[PBEsol] CsNO3 [R3m] (remark: doubtful): lattice parameter c = 10.33 Å
[r2SCAN] tetragonal Pd5Rh [P4/mmm], -1% (100) biaxial strain: lattice parameter c = 11.53 Å, ρ_calc = 12.04 g/cm³, mean nearest-neighbour (NN) spacing = 2.708 Å, shortest bond length from Pd to its first coordination sphere = 2.690 Å, longest Pd–neighbour distance in the first coordination sphere = 2.786 Å, ε⊥ (normal to the (100) plane) = 1.152 %
[r2SCAN] famatinite Cu3SbS4 [I-42m], +1% uniaxial strain along [100]: lattice parameter c = 10.70 Å, ρ_calc = 4.713 g/cm³, mean nearest-neighbour (NN) spacing = 2.308 Å, shortest bond length from Cu to its first coordination sphere = 2.288 Å, longest Cu–neighbour distance in the first coordination sphere = 2.299 Å, average strain perpendicular to the loading direction = -0.394 %; vs measured: unstrained Cu3SbS4 (famatinite, I-42m): density 4.52 g/cm³ (given as specific gravity); unstrained Cu3SbS4 (famatinite, tetragonal, I-42m): a = 5.384, c = 10.77 Å
[PBEsol] tetragonal Mo2NiPtTi8 [I4/mmm], -1.5% (100) biaxial strain: lattice parameter c = 18.54 Å, ρ_calc = 7.609 g/cm³, mean nearest-neighbour (NN) spacing = 2.629 Å, shortest bond length from Ti to its first coordination sphere = 2.624 Å, longest Ti–neighbour distance in the first coordination sphere = 3.166 Å, ε⊥ (normal to the (100) plane) = 1.736 %
[HSE06+D3] trigonal HfO8W2 [P-3m1] (remark: doubtful: two programs disagree under rVV10): lattice parameter c = 6.191 Å
[r2SCAN] AgAl4 [R-3m], +1% uniaxial strain along [11-20]: lattice parameter c = 33.85 Å, ρ_calc = 4.402 g/cm³, mean nearest-neighbour (NN) spacing = 2.799 Å, shortest bond length from Ag to its first coordination sphere = 2.807 Å, longest Ag–neighbour distance in the first coordination sphere = 2.902 Å, average strain perpendicular to the loading direction = -0.230 %
[HSE06+D3] triclinic HTeTl [P-1] (remark: doubtful: two programs disagree under rVV10): lattice parameter c = 10.77 Å
[HSE06+D3] hexagonal N [P63/mmc], uniaxial [11-20] strain of +1.5% (remark: doubtful: two programs disagree under rev-vdW-DF2): lattice parameter c = 7.401 Å; vs measured: unstrained N2 (β, A3, P63/mmc): a = 4.04, c = 6.62 Å (40 K)
[r2SCAN] rhombohedral AuFNa2 [R-3m] (remark: doubtful): lattice parameter c = 22.71 Å
[r2SCAN] rhombohedral BiCrF6 [R-3]: lattice parameter c = 14.62 Å, ρ_calc = 5.317 g/cm³, mean nearest-neighbour (NN) spacing = 1.955 Å
[r2SCAN] Hf3CO2 [Immm], +2% biaxial strain in the (001) plane (remark: doubtful): lattice parameter c = 9.881 Å, longest O–neighbour distance in the first coordination sphere = 2.376 Å
[r2SCAN] NiAs-type ScTe [P63/mmc], uniaxial [1-100] strain of -1%: lattice parameter c = 6.958 Å, ρ_calc = 5.612 g/cm³, mean nearest-neighbour (NN) spacing = 2.941 Å, shortest bond length from Sc to its first coordination sphere = 2.941 Å, longest Sc–neighbour distance in the first coordination sphere = 2.947 Å, average strain perpendicular to the loading direction = 0.273 %; vs measured: unstrained ScTe (NiAs type, P63/mmc): a = 4.122, c = 6.735 Å; unstrained ScTe (hexagonal, P63/mmc): density 5.65 g/cm³ (298 K)
[HSE06] rhombohedral Mg6SeTe5 [R3], +2% (10-10) biaxial strain: lattice parameter c = 22.45 Å, ρ_calc = 3.607 g/cm³, mean nearest-neighbour (NN) spacing = 2.727 Å, shortest bond length from Te to its first coordination sphere = 2.785 Å, longest Te–neighbour distance in the first coordination sphere = 2.842 Å, ε⊥ (normal to the (10-10) plane) = -1.817 %
[r2SCAN] tetragonal BCuHg2S4 [I-4], uniaxial [100] strain of +0.75%: lattice parameter c = 10.15 Å, ρ_calc = 6.509 g/cm³, mean nearest-neighbour (NN) spacing = 2.147 Å, shortest bond length from S to its first coordination sphere = 1.943 Å, longest S–neighbour distance in the first coordination sphere = 1.944 Å, average strain perpendicular to the loading direction = -0.298 %
[HSE06] trigonal Cu3O2Rb [P-3m1] (remark: doubtful: two programs disagree under PBEsol): lattice parameter c = 5.336 Å
[HSE06] tetragonal HgSe4SiTl2 [I-42m], +3% (100) biaxial strain: lattice parameter c = 6.990 Å, ρ_calc = 6.798 g/cm³, mean nearest-neighbour (NN) spacing = 2.631 Å, shortest bond length from Hg to its first coordination sphere = 2.739 Å, longest Hg–neighbour distance in the first coordination sphere = 2.739 Å, ε⊥ (normal to the (100) plane) = -2.226 %; vs measured: unstrained HgSe4SiTl2 (tetragonal, I-42m): density 7.39 g/cm³ (X-ray density); unstrained HgSe4SiTl2 (I-42m): a = 8.003, c = 6.688 Å
[r2SCAN+rVV10] hexagonal BN [P-6m2], uniaxial [0001] strain of +0.5% (remark: doubtful): lattice parameter c = 6.539 Å; vs measured: unstrained BN (α, hexagonal, P-6m2): a = 2.504, c = 6.661 Å
[r2SCAN] SrHg3Ga [I4mm], -1.5% uniaxial strain along [100]: lattice parameter c = 11.50 Å, ρ_calc = 9.983 g/cm³, mean nearest-neighbour (NN) spacing = 2.829 Å, shortest bond length from Sr to its first coordination sphere = 3.517 Å, longest Sr–neighbour distance in the first coordination sphere = 3.811 Å, average strain perpendicular to the loading direction = 0.442 %
[r2SCAN] tetragonal AlBN2 [P-4m2], uniaxial [100] strain of -3%: lattice parameter c = 8.276 Å, ρ_calc = 3.481 g/cm³, mean nearest-neighbour (NN) spacing = 1.693 Å, shortest bond length from B to its first coordination sphere = 1.612 Å, longest B–neighbour distance in the first coordination sphere = 1.651 Å, average strain perpendicular to the loading direction = 0.432 %
[r2SCAN] hexagonal Al2InP3 [P6322], -1.2% (10-10) biaxial strain: lattice parameter c = 5.951 Å, ρ_calc = 4.114 g/cm³, mean nearest-neighbour (NN) spacing = 2.558 Å, shortest bond length from Al to its first coordination sphere = 2.517 Å, longest Al–neighbour distance in the first coordination sphere = 2.659 Å, ε⊥ (normal to the (10-10) plane) = 1.124 %
[HSE06] orthorhombic MgO6PbTi2 [Pmm2] (remark: doubtful: two programs disagree under PBEsol): lattice parameter c = 4.624 Å
[r2SCAN] tetragonal Hf2Ir [I4/mmm] (remark: doubtful: two programs disagree under PBEsol): lattice parameter c = 10.62 Å
[HSE06+D3] trigonal F2O6P2Ti [P-3m1], +0.75% (0001) biaxial strain (remark: doubtful: two programs disagree under rVV10): lattice parameter c = 5.966 Å
[r2SCAN] tetragonal AsLa2NbO8 [I-4m2], +1% (100) biaxial strain: lattice parameter c = 6.795 Å, ρ_calc = 4.961 g/cm³, mean nearest-neighbour (NN) spacing = 1.887 Å, shortest bond length from Nb to its first coordination sphere = 1.847 Å, longest Nb–neighbour distance in the first coordination sphere = 1.849 Å, ε⊥ (normal to the (100) plane) = -0.624 %
[r2SCAN] C11b Cr2Al [I4/mmm], -2% uniaxial strain along [100]: lattice parameter c = 8.694 Å, ρ_calc = 5.925 g/cm³, mean nearest-neighbour (NN) spacing = 2.433 Å, shortest bond length from Cr to its first coordination sphere = 2.344 Å, longest Cr–neighbour distance in the first coordination sphere = 2.344 Å, average strain perpendicular to the loading direction = 0.543 %; vs measured: unstrained Cr2Al (C48 type, I4/mmm): a = 3.004, c = 8.647 Å; unstrained Cr2Al (I4/mmm): density 5.633 g/cm³ (X-ray)
[r2SCAN] hexagonal Te4W3 [P63/m], uniaxial [1-100] strain of -1.5%: lattice parameter c = 3.543 Å, ρ_calc = 10.36 g/cm³, mean nearest-neighbour (NN) spacing = 2.733 Å, shortest bond length from Te to its first coordination sphere = 2.728 Å, longest Te–neighbour distance in the first coordination sphere = 3.104 Å, average strain perpendicular to the loading direction = 0.388 %
[r2SCAN] BeCd3S2Se2 [R3m], +0.5% biaxial strain in the (10-10) plane: lattice parameter c = 40.70 Å, ρ_calc = 4.870 g/cm³, mean nearest-neighbour (NN) spacing = 2.419 Å, shortest bond length from Cd to its first coordination sphere = 2.521 Å, longest Cd–neighbour distance in the first coordination sphere = 2.634 Å, ε⊥ (normal to the (10-10) plane) = -0.562 %
[r2SCAN] rhombohedral AsBeK2PRb2 [R3m], uniaxial [11-20] strain of -2%: lattice parameter c = 26.58 Å, ρ_calc = 2.460 g/cm³, mean nearest-neighbour (NN) spacing = 2.824 Å, shortest bond length from P to its first coordination sphere = 1.979 Å, longest P–neighbour distance in the first coordination sphere = 1.979 Å, average strain perpendicular to the loading direction = 0.497 %
[HSE06] tetragonal O3W [P-421m], -1.5% (100) biaxial strain: lattice parameter c = 3.841 Å, ρ_calc = 6.979 g/cm³, mean nearest-neighbour (NN) spacing = 1.782 Å, shortest bond length from O to its first coordination sphere = 1.754 Å, longest O–neighbour distance in the first coordination sphere = 2.137 Å, ε⊥ (normal to the (100) plane) = 2.537 %; vs measured: unstrained O3W (P21/c): density 7.16 g/cm³ (crystalline, approximate)
[HSE06] Cd3SbBr2Cl [Pm] (remark: doubtful: two programs disagree under PBEsol): lattice parameter c = 7.688 Å
[r2SCAN] Cr2AlB [P63/mmc], +0.8% uniaxial strain along [11-20]: lattice parameter c = 12.57 Å, ρ_calc = 5.217 g/cm³, mean nearest-neighbour (NN) spacing = 2.155 Å, shortest bond length from Cr to its first coordination sphere = 2.001 Å, longest Cr–neighbour distance in the first coordination sphere = 2.007 Å, average strain perpendicular to the loading direction = -0.206 %
[r2SCAN] trigonal F6HfRbTl [P312] (remark: doubtful: two programs disagree under PBEsol): lattice parameter c = 5.167 Å